DFT results

VASP (PBE, half hole) run on F–Si(O)–O–Si–NH2 dimers at +1% strain finished: Si 2p chemical shift for the right-hand atom = 1.37 eV
Our DFT code (PBEsol with a tuned U) run on h⁺ in Ga2O3 (corundum) at +3% and −1.8% strain finished: polaron binding energy = 0.546 eV, hopping barrier height = 0.402 eV, optical trap depth E_opt = 2.20 eV
r²SCAN run on trigonal Ti3Nb2Ge3 (P3, No. 143) finished: E_f = -0.65 eV per atom
r2SCAN+rVV10 run on trigonal Rb2RaO2 (P-3m1, No. 164) finished: magnetization M = 0.00 μB per atom
r²SCAN run on kravtsovite (PdAg2S) finished: magnetization M = 0.00 μB per atom
r2SCAN+rVV10 run on orthorhombic LaHfIr2 (Cmcm, No. 63), spin-paired calculation finished: volume = 20.5 Å^3/atom
HSE06 defect energies in mass action run on 4H polytype of SiC containing 10^20.05 Al dopant atoms/cm³ after growth at 2100 °C with anion share 1 finished: log10 of the p-type carrier density in 1/cm³ = 18.99, supersaturation expressed as a chemical potential difference = -0.129 eV
HSE06 run on tetragonal KCaP (P4/nmm, No. 129) finished: computed minimum vertical gap between the valence and conduction bands = 2.69 eV
rev-vdW-DF2 run on Pb3TiO6 (I4mm) finished: E_f = -1.73 eV per atom
r²SCAN run on SrCu2O2 (I41/amd) finished: modulus of volume elasticity = 83 GPa, elastic shear modulus = 29 GPa, Young's modulus = 79 GPa
r2SCAN+rVV10 run on monoclinic RbK3S4 (C2, No. 5) finished: magnetization M = 0.00 μB per atom
r2SCAN+rVV10 run on Sr2InN (Cmcm), (041) surface finished: electron work function = 2.87 eV
PBEsol, at the ground state's structure run on orthorhombic yttrium fluoride finished: estimated depth of the Ce³⁺ 5d level below the conduction band edge = 1.07 eV
HSE06 run on BaSe (Pm-3m) finished: computed band gap = 2.05 eV; vs experimental value: BaSe (Fm-3m): band gap = 3.58 eV
the learned potential PET-MAD (on structures that it relaxed and DFT didn't) run on rhombohedral Sr3MgSnO6 (R-3c, No. 167), ion: H, by: interstitial finished: H interstitial migration barrier (MLIP) = 0.34 eV
r2SCAN+rVV10 run on orthorhombic LaNi (Cmcm, No. 63) finished: calculated density = 7.37 g/cm³, cohesive energy = 4.82 eV per atom, density of states at the Fermi level = 0.771 per eV per atom